Compound & Space group & System & Method & Remark & ΔH_f [eV atom⁻¹] & experiment \\
\hline
trigonal Sc2Ge2Te5 & P-3m1 & - & PW91 & doubtful: it includes the strain energy of another functional's geometry & -0.7 & - \\
cubic ordered Sn0.5Si0.5O2 & F-43m & - & DFT-PBE & - & -1.9 & - \\
InScZnO4 & R3m & - & LAK & - & -2.6 & - \\
Sn4NF4Cl & Cm & - & r2SCAN+rVV10+SOC & doubtful: it includes the strain energy of another functional's geometry & -1.5 & - \\
orthorhombic ordered Hf0.5Ti0.5O2 & Pmmm & - & DFT-PBEsol & - & -3.3 & HfTiO4 (orthorhombic alpha-PbO2 type, disordered, Pbcn): formation enthalpy -2034 kJ/mol, or -3.513 eV/atom (powder, 298 K, oxide-melt solution calorimetry with tabulated oxide enthalpies) \\
orthorhombic Ba2PbAs2 & Cmc2_1 & - & DFT (LDA) & - & -1.0 & - \\
tetragonal NiRu & P4/mmm & - & DFT-PBE & - & 0.1 & - \\
orthorhombic HfSnO4 & Imma & - & DFT-PBEsol & - & -2.4 & - \\
monoclinic CPb2O6 & C2 & - & MACE-MPA-0+D3(BJ) (machine-learned potential) & - & -1.1 & - \\
rhombohedral PbHgS2 & R-3m & - & SevenNet-l3i5 (machine-learned potential) & - & -0.2 & - \\
orthorhombic Nb3Mn2CoSi3 & Amm2 & - & DFT-PBE & - & -0.6 & - \\
trigonal Ta3Nb3C2As4 & P-3m1 & - & DFT (LDA) & doubtful: it includes the strain energy of another functional's geometry & -0.3 & - \\
monoclinic ordered Sc0.75Al0.25N & C2/m & - & WC & doubtful: it includes the strain energy of another functional's geometry & -2.1 & - \\
trigonal Cd2AsCl & P3m1 & - & LAK & - & -0.6 & - \\
hexagonal InSn & P6_3/mmc & - & DFT-r2SCAN & - & 0.1 & - \\
TiC & P63/mmc & - & DFT-r2SCAN & doubtful: it includes the strain energy of another functional's geometry & -0.8 & TiC (Fm-3m): formation enthalpy -184.1 kJ/mol (298.15 K, oxygen bomb calorimetry) \\
4H-silicon carbide & - & starting from the P63mc structure & DFT-PBE & - & -0.3 & formation enthalpy -66.6 kJ/mol (4H) \\
monoclinic CrVTe4 & P2/m & - & MACE-MPA-0 (machine-learned potential) & doubtful: it includes the strain energy of another functional's geometry & -0.2 & - \\
KNaBiNbO6 & Pmmm & - & DFT-PBEsol & - & -1.8 & - \\
BeCdSeS & Pmm2 & - & SevenNet-l3i5 (machine-learned potential) & - & -0.7 & - \\
tetragonal Ta2CoB2 & P4/mbm & - & DFT-PBE & - & -0.7 & - \\
trigonal ordered Ga0.5In0.5N & P3m1 & - & DFT-PBEsol & doubtful: it includes the strain energy of another functional's geometry & -0.4 & - \\
trigonal Cu2AlGaO4 & P312 & - & PBE+D4 & doubtful: it includes the strain energy of another functional's geometry & -1.7 & - \\
monoclinic zirconium diselenide (ZrSe2) & P2_1/c & - & DFT (LDA) & doubtful: it includes the strain energy of another functional's geometry & -1.3 & - \\